Calculated properties

Ga₃Al₅P₈ (space group R3m, No. 160) | PET-OMAD-S (machine-learned potential) | Tr(κL)/3 at room temperature 36.71 W/mK | basal-plane (⊥ c) lattice thermal conductivity at room temperature 42.19 W/mK | lattice thermal conductivity κL along c at room temperature 25.75 W/mK | isotopically pure lattice thermal conductivity κ_pure at room temperature, averaged over x, y and z 37.37 W/mK
wurtzite boron phosphide | r2SCAN | Tr(κL)/3 at room temperature 405.4 W/mK | basal-plane (⊥ c) lattice thermal conductivity at room temperature 427.7 W/mK | lattice thermal conductivity κL along c at room temperature 360.9 W/mK | isotopically pure lattice thermal conductivity κ_pure at room temperature, averaged over x, y and z 440.1 W/mK; vs observed: BP (F-43m): thermal conductivity 350 W/(m K) (300 K); BP (zincblende, F-43m): thermal conductivity 4.6 W/(cm K)
HfO2 (space group Pca21), at 5 GPa | PET-OMAD-S+D3(BJ) (machine-learned potential) | Tr(κL)/3 at room temperature 13.77 W/mK | isotopically pure lattice thermal conductivity κ_pure at room temperature, averaged over x, y and z 13.82 W/mK; vs observed: HfO2 (phase not stated) at ambient pressure: thermal conductivity 1.73 W/(m K) (ceramic, density 9.0 g/cm3)
magnesium telluride (space group P4₂/mnm, No. 136) | r2SCAN | Tr(κL)/3 at room temperature 5.822 W/mK | basal-plane (⊥ c) lattice thermal conductivity at room temperature 5.295 W/mK | lattice thermal conductivity κL along c at room temperature 6.876 W/mK | isotopically pure lattice thermal conductivity κ_pure at room temperature, averaged over x, y and z 6.007 W/mK
B3 calcium telluride | r2SCAN | Tr(κL)/3 at room temperature 3.846 W/mK | isotopically pure lattice thermal conductivity κ_pure at room temperature, averaged over x, y and z 3.916 W/mK
calcium peroxide (space group Immm, No. 71), -1.5% equibiaxial strain in (100) | PET-OMat-S (machine-learned potential) | Tr(κL)/3 at room temperature 12.45 W/mK | isotopically pure lattice thermal conductivity κ_pure at room temperature, averaged over x, y and z 12.57 W/mK
RbLiZnS₂ (space group I4̄m2, No. 119) | PET-OMAD-S+D3(BJ) (machine-learned potential) | Tr(κL)/3 at room temperature 3.555 W/mK | basal-plane (⊥ c) lattice thermal conductivity at room temperature 4.293 W/mK | lattice thermal conductivity κL along c at room temperature 2.079 W/mK | isotopically pure lattice thermal conductivity κ_pure at room temperature, averaged over x, y and z 3.646 W/mK
Li4CaP2 (space group R-3m) | r2SCAN | Tr(κL)/3 at room temperature 3.632 W/mK | basal-plane (⊥ c) lattice thermal conductivity at room temperature 4.020 W/mK | lattice thermal conductivity κL along c at room temperature 2.856 W/mK | isotopically pure lattice thermal conductivity κ_pure at room temperature, averaged over x, y and z 3.676 W/mK
spinel magnesium indium oxide (space group Fd3̄m, No. 227) | PBEsol | Tr(κL)/3 at room temperature 22.55 W/mK | isotopically pure lattice thermal conductivity κ_pure at room temperature, averaged over x, y and z 22.64 W/mK
Ga₄AlN₅ (space group I4̄m2, No. 119), 4 GPa | r2SCAN | Tr(κL)/3 at room temperature 130.4 W/mK | basal-plane (⊥ c) lattice thermal conductivity at room temperature 151.1 W/mK | isotopically pure lattice thermal conductivity κ_pure at room temperature, averaged over x, y and z 148.6 W/mK
MgCd₃Te₄ (space group Pmm2, No. 25) | PET-MAD-S 1.6 (machine-learned potential) | Tr(κL)/3 at room temperature 4.622 W/mK | isotopically pure lattice thermal conductivity κ_pure at room temperature, averaged over x, y and z 4.697 W/mK
Cs2Li4AsSb (space group Pmm2) | PET-MAD-S 1.6 (machine-learned potential) (remark: doubtful) | Tr(κL)/3 at room temperature 0.893 W/mK | isotopically pure lattice thermal conductivity κ_pure at room temperature, averaged over x, y and z 0.905 W/mK
zinc-blende CdS (space group F-43m), +1.5% shear strain between [110] and [001] | PBEsol | Tr(κL)/3 at room temperature 14.81 W/mK | isotopically pure lattice thermal conductivity κ_pure at room temperature, averaged over x, y and z 15.60 W/mK; vs observed: unstrained CdS (P63mc): thermal conductivity 20 W/(m K) (283 K, handbook value)
MgZnTe2 (space group Pmc21) | PET-MAD-S 1.6 (machine-learned potential) | Tr(κL)/3 at room temperature 11.45 W/mK | isotopically pure lattice thermal conductivity κ_pure at room temperature, averaged over x, y and z 11.89 W/mK
rock-salt zinc(II) oxide (space group Fm3̄m, No. 225) | PBEsol (remark: doubtful: two programs disagree under PBEsol) | Tr(κL)/3 at room temperature 9.612 W/mK | isotopically pure lattice thermal conductivity κ_pure at room temperature, averaged over x, y and z 9.737 W/mK; vs observed: ZnO (hexagonal, P63mc): thermal conductivity 54 W/(m K) (300 K, mean over crystal axes)
Cu₃In₂GaO₆ (space group C2/m, No. 12) | PBEsol (remark: doubtful) | Tr(κL)/3 at room temperature 15.90 W/mK | isotopically pure lattice thermal conductivity κ_pure at room temperature, averaged over x, y and z 16.07 W/mK
Al₆P₅As (space group C222, No. 21), 2 GPa | PET-OMAD-S (machine-learned potential) | Tr(κL)/3 at room temperature 37.97 W/mK | isotopically pure lattice thermal conductivity κ_pure at room temperature, averaged over x, y and z 37.97 W/mK
kesterite copper zinc tin sulfide, +1.2% equibiaxial strain in (001) | PET-OMat-S (machine-learned potential) | Tr(κL)/3 at room temperature 6.657 W/mK | basal-plane (⊥ c) lattice thermal conductivity at room temperature 6.772 W/mK | lattice thermal conductivity κL along c at room temperature 6.426 W/mK | isotopically pure lattice thermal conductivity κ_pure at room temperature, averaged over x, y and z 6.710 W/mK; vs observed: unstrained Cu2ZnSnS4 (I-4): thermal conductivity 4.72 W/(m K) (300 K), thermal conductivity 5.1 W/(m K) (single crystal, 295 K, 3-omega method)
CsLiCdSe₂ (space group I4̄m2, No. 119) | r2SCAN | Tr(κL)/3 at room temperature 1.337 W/mK | basal-plane (⊥ c) lattice thermal conductivity at room temperature 1.589 W/mK | lattice thermal conductivity κL along c at room temperature 0.836 W/mK | isotopically pure lattice thermal conductivity κ_pure at room temperature, averaged over x, y and z 1.349 W/mK
LaYO3 (space group P-3m1), at 2.5 GPa | PET-OMat-S (machine-learned potential) | Tr(κL)/3 at room temperature 2.868 W/mK | basal-plane (⊥ c) lattice thermal conductivity at room temperature 2.945 W/mK | lattice thermal conductivity κL along c at room temperature 2.714 W/mK | isotopically pure lattice thermal conductivity κ_pure at room temperature, averaged over x, y and z 2.869 W/mK
MgCd₃O₄ (space group P4̄3m, No. 215) | PET-OMAD-S (machine-learned potential) | Tr(κL)/3 at room temperature 9.366 W/mK | isotopically pure lattice thermal conductivity κ_pure at room temperature, averaged over x, y and z 9.706 W/mK
stannite-type Cu₂CdSiTe₄ | PET-OMat-S (machine-learned potential) | Tr(κL)/3 at room temperature 3.314 W/mK | basal-plane (⊥ c) lattice thermal conductivity at room temperature 3.544 W/mK | lattice thermal conductivity κL along c at room temperature 2.856 W/mK | isotopically pure lattice thermal conductivity κ_pure at room temperature, averaged over x, y and z 3.366 W/mK
lanthanum niobate (space group I4₁/amd, No. 141) | PET-OMat-S (machine-learned potential) | Tr(κL)/3 at room temperature 4.320 W/mK | basal-plane (⊥ c) lattice thermal conductivity at room temperature 3.652 W/mK | lattice thermal conductivity κL along c at room temperature 5.657 W/mK | isotopically pure lattice thermal conductivity κ_pure at room temperature, averaged over x, y and z 4.324 W/mK
Sc₂InAl₂N₅ (space group R3̄m, No. 166), 12 GPa | PET-OMAD-S (machine-learned potential) | Tr(κL)/3 at room temperature 19.04 W/mK | basal-plane (⊥ c) lattice thermal conductivity at room temperature 21.84 W/mK | lattice thermal conductivity κL along c at room temperature 13.43 W/mK | isotopically pure lattice thermal conductivity κ_pure at room temperature, averaged over x, y and z 19.05 W/mK
chalcopyrite BeSiN2 (space group I-42d), +2% biaxial strain in the (110) plane | PET-MAD-S 1.6 (machine-learned potential) | Tr(κL)/3 at room temperature 110.8 W/mK | basal-plane (⊥ c) lattice thermal conductivity at room temperature 106.4 W/mK | lattice thermal conductivity κL along c at room temperature 119.6 W/mK | isotopically pure lattice thermal conductivity κ_pure at room temperature, averaged over x, y and z 114.5 W/mK
MgZnSe₂ (space group P4̄m2, No. 115), applied [100]–[001] shear of +0.75% | r2SCAN | Tr(κL)/3 at room temperature 14.58 W/mK | basal-plane (⊥ c) lattice thermal conductivity at room temperature 15.35 W/mK | lattice thermal conductivity κL along c at room temperature 13.04 W/mK | isotopically pure lattice thermal conductivity κ_pure at room temperature, averaged over x, y and z 15.54 W/mK
MgZnO₂ (space group R3̄m, No. 166) | PET-MAD-S 1.6 (machine-learned potential) | Tr(κL)/3 at room temperature 11.73 W/mK | basal-plane (⊥ c) lattice thermal conductivity at room temperature 12.37 W/mK | lattice thermal conductivity κL along c at room temperature 10.46 W/mK | isotopically pure lattice thermal conductivity κ_pure at room temperature, averaged over x, y and z 12.04 W/mK
Mg₂ScAl₃O₈ (space group R3̄m, No. 166) | PET-MAD-S 1.6 (machine-learned potential) | Tr(κL)/3 at room temperature 25.59 W/mK | basal-plane (⊥ c) lattice thermal conductivity at room temperature 22.02 W/mK | lattice thermal conductivity κL along c at room temperature 32.72 W/mK | isotopically pure lattice thermal conductivity κ_pure at room temperature, averaged over x, y and z 25.82 W/mK
MgZnGa₄O₈ (space group F4̄3m, No. 216) | r2SCAN | Tr(κL)/3 at room temperature 22.84 W/mK | isotopically pure lattice thermal conductivity κ_pure at room temperature, averaged over x, y and z 23.17 W/mK; vs observed: Zn0.5Mg0.5Ga2O4 (alloy, spinel, Fd-3m): thermal conductivity 10.34 W/(m K) (single crystal, 298 K)
Mg₂SSe (space group R3̄m, No. 166), 10 GPa | PET-OMAD-S (machine-learned potential) | Tr(κL)/3 at room temperature 12.67 W/mK | basal-plane (⊥ c) lattice thermal conductivity at room temperature 11.86 W/mK | lattice thermal conductivity κL along c at room temperature 14.29 W/mK | isotopically pure lattice thermal conductivity κ_pure at room temperature, averaged over x, y and z 13.37 W/mK
Zr₂SiGeO₈ (space group I4̄m2, No. 119) | PET-OMAD-S (machine-learned potential) | Tr(κL)/3 at room temperature 12.61 W/mK | basal-plane (⊥ c) lattice thermal conductivity at room temperature 11.69 W/mK | lattice thermal conductivity κL along c at room temperature 14.45 W/mK | isotopically pure lattice thermal conductivity κ_pure at room temperature, averaged over x, y and z 12.80 W/mK
Cd₄S₃Se (space group Amm2, No. 38) | PET-OMAD-S+D3(BJ) (machine-learned potential) | Tr(κL)/3 at room temperature 5.470 W/mK | isotopically pure lattice thermal conductivity κ_pure at room temperature, averaged over x, y and z 5.603 W/mK